r2SCAN gives Pb2 Rh1 (I4/mcm) (with the lattice vectors of RhSn$_{2}$) a density of states N(E) averaged over approximately E$_{F}$ ± 0.2 eV of 0.428 states/eV per atom. In the lab, F1 Se1 Y1 (Pnma) shows a volume of 21.28 Å³/atom (diffraction). LDA predicts that F1 Se1 Y1 (P6$_{3}$/mmc) has an average volume per atom of 17.1 A^3/atom. PBEsol predicts that Ni3 Si1 (Pm$\bar{3}$m) (-1% uniaxial deformation along [110]) has an average volume per atom of 10.3 A^3/atom. LAK gives Ga3 Ir2 (P$\bar{3}$m1) a density of states N(E) averaged over approximately E$_{F}$ ± 0.2 eV of 0.478 states/eV per atom. HSE06 predicts that S2 Sn1 Zn1 (P3m1) has a lowest optical-branch frequency at the BZ center (negative for an imaginary mode) of 54.07 cm^-1. In experiments on SiO2 (amorphous, fused quartz glass) at ambient pressure, the density is 2.2 g/cm³ (293 K). r2SCAN predicts that pyrite-type SiO$_{2}$ (at 1.5 GPa) has a lattice parameter a of 4.437 Å, a crystal density of 4.569 g/cm³, a mean NN distance of 1.813 Å, a minimum distance from Si to its nearest neighbors of 1.813 Å, a largest Si–ligand distance in the first coordination shell of 1.813 Å and a volume strain ε$_{V}$ of -0.423 %. PET-OMat-S (machine-learned potential) gives In2 Mg1 Te4 (P$\bar{4}$2m) a G$_{VRH}$ of 11.21 GPa, a VRH-averaged elastic modulus E of 28.66 GPa, an elastic tensor component C$_{11}$ of 32.50 GPa, an elastic tensor component C$_{12}$ of 20.74 GPa, an elastic tensor component C$_{13}$ of 15.86 GPa and an elastic tensor component C$_{33}$ of 26.80 GPa. r²SCAN+SOC gives Ti3Ir2NiGa2Al (Amm2) a density of states N(E) averaged over approximately E$_{F}$ ± 0.2 eV of 0.252 states/eV per atom.